With DFT-PBEsol, we obtain for cubic Na6CdI8 (No. 225) an electron band mass of 0.41 m_e. Calculations on hexagonal Ge3Si (No. 187) with DFT-PBEsol yield a formation energy per atom of 0.0 eV per atom. With DFT-PBE, we obtain for monoclinic Cu2InAlO4 (No. 10) (remark: doubtful) an orientationally averaged electronic relative permittivity εr,∞ of 5.385. With rev-vdW-DF2, we obtain for monoclinic titanium aluminide (No. 10) ([001], [010] shear strain component = +4.5%) a DOS within ~0.2 eV of EF of 0.708 states/eV per atom. With DFT-PBEsol, we obtain for monoclinic GeSi2N4 (No. 6) (biaxially strained by -1.6% in the (100) plane) a computed smallest direct gap of 3.479 eV. Calculations on a two-dimensional crystal of VSn3S8 (strained +0.75% along both in-plane axes) with DFT-PBEsol yield a nearest-neighbor distance averaged over all atoms of 2.465 Å, a vertical height h between the lowest and highest atoms of 2.963 Å, a shortest Sn–neighbor distance in the first coordination shell of 2.559 Å and a first-shell Sn bond distance (max.) of 2.575 Å. With MS2, we obtain for delta-tungsten mononitride (No. 187) a DOS within ~0.2 eV of EF of 0.489 states/eV per atom and a mean carrier speed at the Fermi energy of 7.384 10⁵ m/s. Calculations on monoclinic TiZr2TaSe8 (No. 12) (biaxially strained by +1.5% in the (100) plane) with DFT-r2SCAN (remark: doubtful: the average over energy may be far from the value at the Fermi level itself, and can even change the other way) yield a DOS within ~0.4 eV of EF of 0.309 states/eV per atom. With Stillinger-Weber (force field), we obtain for CdZn3STe3 (Pm) (+2% biaxial strain in the (001) plane) a V/N of 28 Å³/atom. With DFT-r2SCAN, we obtain for D019 Ti3Ga (biaxially strained by +1.5% in the (0001) plane) a V/N of 16 Å³/atom. In the lab, unstrained Ti3Ga (P63/mmc) shows a volume of 16.54 Å³/atom (diffraction). With PW91, we obtain for Sn2ScTaO6 (Fm-3m) a computed band gap of 1.9 eV. Calculations on TaPbSe2 (P-6m2) (at 4 GPa) with DFT-r2SCAN yield a computed band gap of 0.0 eV. Measurements on TaPbSe2 (P-6m2) at ambient pressure find a band gap of 0 eV (a metal, no gap). Calculations on orthorhombic InAlBi2 (No. 47) with PET-MAD-S 1.6 (machine-learned potential) yield a V/N of 28 Å³/atom. Calculations on orthorhombic HfNbTi2O8 (No. 35) (-1% uniaxial strain parallel to [100]) with DFT-PBEsol yield a first-shell O bond distance (max.) of 2.067 Å and a mean lateral strain ε_lat of 0.165 %. With DFT-PBE, we obtain for orthorhombic GaSc3N4 (No. 25) (under 2 GPa) a frequency of the lowest Γ-point optical mode (negative values denote imaginary frequencies) of -55.89 1/cm, an orientationally averaged electronic relative permittivity εr,∞ of 7.546 and a directionally averaged long-wavelength refractive index of 2.747. Calculations on monoclinic RhCoAl2 (No. 12) with DFT-PBEsol (remark: not the ground state; without LO-TO splitting) yield a highest Γ-point phonon frequency of 384 1/cm. With DFT-PBE, we obtain for trigonal In2BAsSb2 (No. 156) a V/N of 28 Å³/atom. With DFT-PBEsol, we obtain for In4P3As (R3m) a computed smallest direct gap of 0.205 eV. Calculations on pyrite-type zinc diselenide (-1% uniaxial strain parallel to [110]) with DFT-PBEsol (remark: doubtful: the k-points may have missed a band edge, or a crossing of bands) yield an electron band mass of 0.39 m_e. Calculations on trigonal CdGeSb2Se5 (No. 156) (biaxially strained by +1% in the (0001) plane) with DFT-PBE yield a computed smallest direct gap of 0.191 eV. With r²SCAN+D3(BJ), we obtain for rhombohedral Ca2P (No. 166) (biaxially strained by -0.5% in the (0001) plane) a V/N of 34 Å³/atom. With MS2, we obtain for wurtzite CdTe (P63mc) a computed smallest direct gap of 1.064 eV. In experiments on CdTe (wurtzite, P63mc), the band gap is 1.53 eV (nanostructure, micro-photoluminescence). Calculations on monoclinic InAl3O6 (No. 8) (biaxially strained by -0.5% in the (001) plane) with DFT-PBE yield an a-axis length of 12.34 Å, a b-axis length of 3.054 Å, a lattice parameter c of 5.879 Å, a ρ of 4.484 g/cm³, a nearest-neighbor distance averaged over all atoms of 1.831 Å and a shortest O–neighbor distance in the first coordination shell of 1.758 Å. With DFT-PBEsol, we obtain for orthorhombic Ba2LaCu2TlO7 (No. 25) (remark: doubtful) a DOS within ~0.4 eV of EF of 0.154 states/eV per atom. With PET-OMat-S (machine-learned potential), we obtain for orthorhombic In3GaSbBi3 (No. 25) (+0.5% uniaxial strain parallel to [100]) a V/N of 30 Å³/atom. With DFT-PBEsol, we obtain for monoclinic Cd3MgSn2O8 (No. 6) (ε_biax = +2% in the (100) plane, all other strains zero) an electron band mass of 0.16 m_e. Calculations on Pb2TiSnO6 (Fm-3m) with DFT-PBE yield an electron band mass of 0.31 m_e. With DFT-PBE, we obtain for cubic Ti4Fe6CoGe6 (No. 229) a V/N of 13 Å³/atom. With HSE06+D3(BJ), we obtain for K3RbSeO4 (R3m) a computed band gap of 2.8 eV. Calculations on orthorhombic La2Co3 (No. 64) (+2.4% uniaxial strain parallel to [001]) with optB88-vdW yield a net spin moment of 0.3 μB/atom. Calculations on LaY2LuO6 (Pm) with DFT-PBEsol (remark: without LO-TO splitting) yield a highest Γ-point phonon frequency of 576 1/cm. With DFT-PBEsol, we obtain for tetragonal La3FeAl2O9 (No. 123) (biaxially strained by +2.4% in the (001) plane) (remark: doubtful) a largest single-site spin moment (m_max) of 2.111 Bohr magnetons.